Computed values

formula & symmetry & case & method & remark & result & measured \\
\hline
Ca2TaPbO6 & R3 & - & PBEsol & - & atomic volume 13.9 Å³ per atom & - \\
Ti2Cu3Ru & Cmmm, no. 65 & - & BLYP & - & calculated VBM–CBM gap 0.00 eV & - \\
WFe2Pt & I-4m2, no. 119 & - & LDA & without LO-TO splitting & highest phonon wavenumber at q = 0 (without LO–TO splitting) 258 cm⁻¹ & - \\
Co2Ni2Cu3 & Imm2 & -0.5% uniaxial strain along [001] & HSE06 & - & calculated VBM–CBM gap 0.00 eV & - \\
LiIrPb2O6 & R3, no. 146 & - & MACE-MPA-0 (machine-learned potential) & doubtful: it relaxed to a cell whose proportions differ from the given one's by over 8%; without LO-TO splitting & highest phonon wavenumber at q = 0 (without LO–TO splitting) 544 cm⁻¹ & - \\
Sc4In3S & Cmmm & - & v2-sregTM & - & N(E) within ~0.2 eV of EF 0.568 states/eV per atom & - \\
MgMnCu4Zn2 & P4/mmm, no. 123 & - & vdW-DF2 & - & N(E) within ~0.4 eV of EF 0.406 states/eV per atom; largest on-site spin moment 3.540 Bohr magnetons & - \\
CaNiSi2 & P63/mmc & +2% uniaxial strain along [0001] & rev-vdW-DF2 & - & N(E) within ~0.2 eV of EF 0.312 states/eV per atom & - \\
CsAgAu2Se2 & C2/m & +1.6% biaxial strain in the (001) plane & HSE06 & - & atomic volume 35.0 Å³ per atom & - \\
Sc2AgZn & Pmma & +1.5% biaxial strain in the (001) plane & r2SCAN & - & N(E) within ~0.2 eV of EF 0.739 states/eV per atom; energy relative to the unstrained structure 4.296 meV/atom; average in-plane stress (tensile positive) 2.316 GPa & - \\
NaGaCr2O8 & C2/m & +3.6% biaxial strain in the (100) plane, other dimensions held & PBEsol & - & electron effective mass 2.38 mₑ & - \\
FeCo8 & I4/mmm, no. 139 & +1.6% [100] uniaxial strain, lateral dimensions fixed & PBEsol & - & total magnetic moment per atom 1.72 Bohr magnetons per atom & - \\
CO2 phase III & - & under 4 GPa pressure & OFR2 & - & hole conductivity effective mass (directional harmonic mean) 2.333 mₑ & - \\
C6H7NO3 & P21/m & - & r2SCAN+D3(BJ) & - & atomic volume 9.0 Å³ per atom & volume 9.54 Å³/atom (200 K, diffraction) \\
TlNiScF6 & P312, no. 149 & - & PBEsol & - & calculated VBM–CBM gap 1.60 eV & - \\
Cu4ZnHgSn2Se6Te2 & Cm, no. 8 & +3% [010] uniaxial strain, lateral dimensions fixed & HSE03 & - & calculated VBM–CBM gap 0.20 eV & - \\
NpPd2Si2 & I4/mmm, no. 139 & (110)-plane biaxial strain: +3.6%, cell clamped out of plane & r2SCAN-L & not the ground state & total magnetic moment per atom 0.79 Bohr magnetons per atom & - \\
Y2ZnMnO6 & C2/m, no. 12 & ↑↓↑↓ spin stacking of (001) planes & HSE06 & - & calculated VBM–CBM gap 3.54 eV & - \\
FeGa6Ge2 & P-62m, no. 189 & - & PBEsol+DMFT & - & calculated VBM–CBM gap 0.00 eV & - \\
AgSbS2 & Pnma & - & r2SCAN+D3(BJ) & - & atomic volume 23.1 Å³ per atom & AgSbS2 (C2/c): volume 23.17 Å³/atom (diffraction) \\
Cd5ZnS3Se3 & P3m1 & -2.25% biaxial strain in the (10-10) plane, other dimensions held & TPSS & - & electron effective mass 0.12 mₑ & - \\
BaLa5S8 & I-4, no. 82 & - & PET-OMat-S (machine-learned potential) & - & G_VRH 30.64 GPa; aggregate Young's modulus Y (VRH) 79.41 GPa; elastic stiffness coefficient c11 115.3 GPa; elastic stiffness coefficient c12 38.45 GPa; elastic stiffness coefficient c13 38.12 GPa; elastic stiffness coefficient c33 123.4 GPa & - \\
Ti3Pt2NiGe3 & P3m1 & - & HSE06 & - & ΔEf -0.93 eV/atom & - \\
WCoSi & F-43m, no. 216 & - & r2SCAN+rVV10 & - & ΔEf -0.01 eV/atom & - \\